## BaPbSn2O6 [P4/mmm], -1% uniaxial strain along [110]
HSE06@PBE results
theoretical minimum direct band gap: 3.092 eV

## tetragonal ZrOS [No. 129]
PBE results
unit-cell edge length a: 3.611 Å
c: 6.392 Å
crystal density: 5.550 g/cm³
⟨dNN⟩: 2.384 Å
minimum first-shell distance around Zr: 2.200 Å
distance from zirconium to the furthest atom in its first coordination sphere: 2.200 Å
expt.: ZrOS (phase not stated): density = 4.87 g/cm³

## ordered Hf0.5Ti0.5Se2 [No. 164], +2% axial strain in the [11-20] direction
r2SCAN+D3(BJ) results
E_strain: 3.128 meV atom⁻¹
uniaxial stress (+ tensile, − compressive): 2.232 GPa

## BaNbMnSb2 [No. 119]
SevenNet-0 (machine-learned potential) results
elastic constant C44: 5.50 GPa

## AuSbSSe [No. 160], under 4 GPa
PBE results
theoretical energy gap: 0.31 eV

## GeSiO4 [C2221], +2% uniaxial strain along [001]
GLLB-SC results
hole effective mass (harmonic mean over directions): 2.922 m0

## LaGaAs [No. 119], (100)-plane biaxial strain: -3%
PBEsol results
volume per atom: 22.5 Å³/atom

## K3NaCuCl6 [No. 166]
PBEsol results
average DOS within approximately ±0.4 eV of the Fermi level: 0.289 states/eV per atom
maximum atom-resolved spin moment: 0.506 μ_B

## ScAl2N3 [No. 36]
PBE results
theoretical energy gap: 2.94 eV

## cubic SrTiO3 [No. 221]
PET-OMAD-S (machine-learned potential) results
remark: without LO-TO splitting
highest optical phonon frequency at Γ: 520 cm⁻¹
expt.: highest zone-centre phonon = 546 cm⁻¹ (cubic perovskite, earlier experimental reports)

## Ga3As3H2, 2D sheet, fixed Ga3P3H2 cell
PBEsol results
CBM effective mass: 0.31 m0

## ordered In0.5Ga0.5P [No. 8], +0.75% axial strain in the [100] direction
PBE results
volume per atom: 23.7 Å³/atom

## 4H-SnS2
LDA results
volume per atom: 21.8 Å³/atom

## Ga3N2Sb [No. 156], (0001)-plane biaxial strain: +2.25%
MS2 results
remark: doubtful: the k-mesh, or the interpolation on it, may be too coarse
average DOS within approximately ±0.2 eV of the Fermi level: 0.186 states/eV per atom

## Ag3Al [No. 225]
PBEsol results
E_form: -0.07 eV per atom

## cubic perovskite BaTiO3
RPBE results
theoretical minimum direct band gap: 1.923 eV
expt.: band gap = 3.41 eV (thermal gap from high-temperature equilibrium conductivity (above 600 C), conductivity minimum vs PO2)

## ordered Ti2In0.5Al0.5N [No. 187], (11-20)-plane biaxial strain: +2.4%
PET-OMAD-S (machine-learned potential) results
volume per atom: 13.9 Å³/atom

## Ca3LaCr2O8 [No. 38]
PBE+U results
net magnetic moment μ: 0.07 Bohr magnetons per atom

## Fe2OS [R-3m]
vdW-DF results
remark: not the ground state
average DOS within approximately ±0.2 eV of the Fermi level: 0.850 states/eV per atom
Fermi velocity averaged over the Fermi surface: 1.748 10⁵ m/s
spin polarization P close to the Fermi level: -44.61 %
maximum atom-resolved spin moment: 3.442 μ_B

## ordered Mo0.25W0.75S2 [No. 44], (010)-plane biaxial strain: -3%
LDA results
hole effective mass (harmonic mean over directions): 0.765 m0
E_strain: 32.27 meV atom⁻¹
mean in-plane normal stress in the tension-positive convention: -10.74 GPa

## Sn2GePb [No. 156], under uniaxial strain of -3% in the [0001] direction, other dimensions fixed
rev-vdW-DF2 results
average DOS within approximately ±0.2 eV of the Fermi level: 0.184 states/eV per atom
Fermi velocity averaged over the Fermi surface: 3.786 10⁵ m/s
uniaxial stress (+ tensile, − compressive): -2.195 GPa

## CuGaTi2O6 [No. 146], under uniaxial strain of +1.6% in the [1-100] direction, other dimensions fixed
SevenNet-0 (machine-learned potential) results
E_strain: 2.403 meV atom⁻¹
uniaxial stress (+ tensile, − compressive): 4.493 GPa

## Rb2NbCl6 [No. 225]
PBE results
remark: doubtful: it includes the strain energy of another functional's geometry
E_form: -1.66 eV per atom
expt.: formation enthalpy = -1619 kJ/mol, or -1.864 eV/atom

## chalcopyrite CuGaTe2 [I-42d]
r2SCAN results
volume per atom: 27.3 Å³/atom